DFT results

monoclinic HgN6 (space group P2_1/c) by OFR2 (remark: doubtful: it includes the strain energy of another functional's geometry) → ΔH_f 0.62 eV/atom; vs expt.: HgN6 (Pca21): formation enthalpy 141.5 kcal/mol, or 0.8766 eV/atom
orthorhombic BaH5RhSr (space group Imm2), -1.2% uniaxial strain along [100] by MS2 → V/N 14.8 Å3/atom
MgTi2O4 (space group Fd-3m), -1.2% biaxial strain in the (111) plane by r2SCAN → V/N 10.7 Å3/atom
trigonal CuIn2Ni2 (space group P-3m1) by MACE-MPA-0 (machine-learned potential) → Hill shear modulus 30.75 GPa, E_VRH 83.43 GPa, elastic tensor component C11 133.5 GPa, elastic tensor component C12 84.81 GPa, elastic tensor component C13 66.72 GPa, elastic tensor component C33 170.1 GPa
stannite CdCu2GeSe4, -1% biaxial strain in the (001) plane by PBEsol+D3(BJ) → calculated energy gap 0.00 eV; vs expt.: unstrained CdCu2GeSe4 (tetragonal stannite, I-42m): band gap 1.2 eV (single crystal, 300 K, optical absorption)
orthorhombic BiNbO4 (space group Cmc2_1), +2% uniaxial strain along [100] by OFR2 → calculated smallest valence-to-conduction band gap at the same k-point 2.868 eV; vs expt.: unstrained BiNbO4 (P-1): band gap 3.36 eV (powder, diffuse reflectance)
monoclinic Al3CoCu2LiScTa (space group Pm) by PBEsol → compression modulus 110 GPa
monoclinic BaCdGeS4 (space group P2_1/m) by mBJ → hole eff. mass (directional harmonic avg.) 1.197 m0, median optical transition energy 6.904 eV
orthorhombic CoMoRu (space group Amm2), -0.5% biaxial strain in the (001) plane by r2SCAN → maximum first-shell bond length around molybdenum 2.883 angstrom, (001) out-of-plane strain 0.414 %
CH4N2Te (space group P21212), at 0.5 GPa by AK13 → average electron effective mass 2.35 m0
cubic Mn3Si (space group Pm-3m) by PBEsol → net magnetic moment μ 1.20 μB per atom
monoclinic BiS2 (space group C2/m), -1.6% uniaxial strain along [001] by r2SCAN+D3(BJ) → a 15.79 angstrom, b 4.030 angstrom, c 11.23 angstrom, ρ_calc 6.378 g/cm³, average nearest-neighbour interatomic distance 2.433 angstrom, shortest bond length from Bi to its first coordination sphere 2.621 angstrom
Cd2SnPbPAs3 (space group P1), +3% biaxial strain in the (001) plane by SCAN+rVV10 → V/N 28.5 Å3/atom
monoclinic As3Mg2PPt10 (space group C2), on the lattice of Mg2Ni10As3P by r2SCAN → DOS within ~0.4 eV of E_F 0.323 states/eV per atom
rhombohedral Cl6PtRa (space group R-3m), +0.75% biaxial strain in the (0001) plane by PBEsol → V/N 26.0 Å3/atom
rhombohedral In3Te2 (space group R-3m), at 2 GPa by PBEsol → V/N 28.3 Å3/atom
rhombohedral Ga3MgRu4 (space group R-3m) by PET-OMat-S (machine-learned potential) → compression modulus 168 GPa
tetragonal ClIn2O4Sm (space group P4/mmm) by PBEsol → ρ_calc 6.435 g/cm³, average nearest-neighbour interatomic distance 2.300 angstrom, a 3.855 angstrom, c 8.327 angstrom, ⟨d⟩ from the In site to its 4 NNs 2.118 angstrom
cyclohexasulfur (S), at 8 GPa by LDA → calculated smallest valence-to-conduction band gap at the same k-point 1.540 eV
monoclinic P3SbSi2Zn2 (space group C2) by HSE06 → calculated smallest valence-to-conduction band gap at the same k-point 1.577 eV, hole eff. mass (directional harmonic avg.) 0.241 m0
monoclinic FeMn5 (space group Cm), +0.8% biaxial strain in the (100) plane by MEAM (force field) → strain energy E_s 0.703 meV per atom, average in-plane stress (tensile positive) 1.164 GPa
tetragonal AgAuZn2 (space group P4/mmm) by PBEsol → DOS within ~0.2 eV of E_F 0.238 states/eV per atom, average Fermi velocity 13.05 10⁵ m/s
rhombohedral Pb2S3SeZn2 (space group R3m) by PBEsol → a 3.858 angstrom, c 39.44 angstrom, ρ_calc 7.060 g/cm³, average nearest-neighbour interatomic distance 2.641 angstrom
tetragonal Cu4LuYZr6 (space group I4mm) by HSE06 → V/N 20.5 Å3/atom